Simulation summary

Crystal; Symmetry; System; Method; Remark; Result; measured
Sc3HfSn2C2; P3m1, no. 156; neutral antisite Sc on the Hf sublattice (Sc_Hf), periodic cell with 32 atoms; vdW-DF3-opt1; -; density of states within about 0.4 eV of the Fermi energy 0.353 states/eV per atom; -
Cd5Zn5S8Se2; Cm, no. 8; neutral Zn vacancy (V_Zn) (site 5 of 5), periodic cell with 40 atoms; HSE; doubtful: the moment doesn't fit the electron count, so bands are partly filled on this k-mesh; "theoretical widest gap in the density of states around EF 1.840 eV; theoretical occupied-unoccupied gap 0.000 eV; net spin magnetic moment per cell 1.499 μ_B; highest spin moment of any atom 0.268 μ_B"; -
Y2Ir3Zn; R-3m, no. 166; Ir-site Mn (Mn_Ir), 1 of 12 replaced; r²SCAN; -; "cell parameter a 5.493 Å; c-axis length 12.31 Å; average distance from the impurity site to the 12 nearest atoms 2.902 Å; relative change in volume per atom 0.320 %"; -
D023 MgAg3 (100) surface; -; 8.1 Å slab; r²SCAN+rVV10; -; work function φ 4.02 eV; -
InPO4 (100) surface; I-4, no. 82; 5.2 Å slab; GGA-PBEsol; -; "average nearest-neighbor distance ⟨dNN⟩ 1.642 Å; separation of the film's two opposite outermost atomic planes 3.032 Å; shortest interatomic distance d_min 1.533 Å"; -
orthorhombic NiGe; Pnma, no. 62; -; MACE-MPA-0 (machine-learned potential); -; mean atomic volume 13.7 Å^3/atom; volume = 13.40 Å³/atom (diffraction)
Sc5Ir3; P63/mcm, no. 193; neutral Sc vacancy (V_Sc) (3-fold site), Sc-rich case, periodic cell with 32 atoms; GGA-PBEsol; -; E_f 3.37 eV; -
Mg3Y3Ir2Au (10-10) surface; P-62m, no. 189; 19.1 Å slab; HSE; -; work function φ 2.96 eV; -
AgNCO; R-3, no. 148; Ag-site Co (Co_Ag), 16.7% Co-doped; r²SCAN+rVV10; -; "net spin magnetic moment per cell 2 μ_B; highest spin moment of any atom 1.864 μ_B"; -
Ge2Si (100) surface; P2/m, no. 10; H-terminated 10.3 Å slab; r²SCAN; -; electron affinity 3.30 eV; -
BaSrLa2Cu2S6; Amm2; -; GGA-PBEsol; -; formation energy from the elements -1.75 eV atom⁻¹; -
LaYAuSi3; Fmmm, no. 69; neutral Si self-interstitial (Si_i), 24-atom cell, chemical potentials of the pure elements; LDA; doubtful: it includes the strain energy of another functional's geometry; E_f 1.69 eV; -